DFT results

Compound	Symmetry	System	Method	Remark	Result	lab value
Ta8MnMo	P-1	under 2.5 GPa	MACE-MPA-0 (machine-learned potential)	-	lowest optical phonon frequency at Γ (imaginary shown as negative) 100.6 cm^-1	-
Co4Rh	I4/m	(001) biaxial strain, ε = -1%	PBEsol+SOC	-	net spin moment 1.51 Bohr magnetons per atom	-
InGa2NAs2	Imm2	applied [100]–[001] shear of +2.25%	HSE06	-	E_strained − E_unstrained 1.795 meV atom⁻¹; shearing stress (τ) 1.280 GPa	-
nitrogen	C222_1	-	MACE-MPA-0+D3(BJ) (machine-learned potential)	-	lowest optical phonon frequency at Γ (imaginary shown as negative) 39.57 cm^-1	-
SiO2	C2	-	N12	without LO-TO splitting	highest optical phonon frequency at Γ 1247 cm^-1	SiO2 (rutile (stishovite), P42/mnm): highest zone-centre phonon 967 cm⁻¹ (Raman scattering)
Pd3AgCu2	P-3m1	applied [11-20]–[0001] shear of +2.4%	r2SCAN+SOC	-	N(E) within ~0.2 eV of E_F 0.449 states/eV per atom	-
Cs3Bi2Br9	P-3m1	-3% biaxial strain in the (0001) plane	GW (G₀W₀@r2SCAN)	-	computed minimum direct band gap 4.252 eV	unstrained Cs3Bi2Br9 (P-3m1): band gap 2.5 eV
Cu2CrBr6	R-3	same cell size and shape as Cu2MoBr6	rVV10	-	N(E) within ~0.2 eV of E_F 1.083 states/eV per atom; electron spin polarization in an energy window around E_F 68.32 %; maximum site-projected spin moment 2.792 Bohr magnetons	-
In5GaSe3S3	P3m1	(0001) in-plane biaxial strain of +2.25%, no out-of-plane cell relaxation	HSE06+D3(BJ)	-	lowest optical phonon frequency at Γ (imaginary shown as negative) 17.47 cm^-1	-
AgAl4Si	R-3m	-	HSE03	doubtful: the k-mesh, or the interpolation on it, may be too coarse	N(E) within ~0.2 eV of E_F 0.290 states/eV per atom	-
Hf2N2Te	Immm	-	PBEsol	-	hole effective mass (harmonic mean over directions) 0.654 m_0; Hill-averaged shear modulus G_H 54.61 GPa; E_Hill 142.8 GPa; isotropic Poisson ratio (VRH) 0.307; longitudinal wave speed c_L in a polycrystal 4.666 km s⁻¹	-
D022 vanadium trialuminide	-	(110) biaxial strain, ε = +1%	PBEsol	-	average volume per atom 14.7 Å³/atom	-
Y4Hf3ZrAs4	C2/m	-	PET-OMat-S (machine-learned potential)	without LO-TO splitting	highest optical phonon frequency at Γ 217 cm^-1	-
As2S2Se	R-3m	-	rVV10	-	stiffness matrix element C33 46.02 GPa; stiffness matrix element C44 22.43 GPa; isotropic Poisson ratio (VRH) 0.245	-
Ba2Cu3Ag	Cm	-	optB88-vdW	doubtful: it includes the strain energy of another functional's geometry	mixing enthalpy with respect to P6/mmm BaAg2 and P6/mmm BaCu2 11.42 meV atom⁻¹	-
tritin tetroxide	Pbam	-	PBEsol	-	average volume per atom 15.9 Å³/atom	-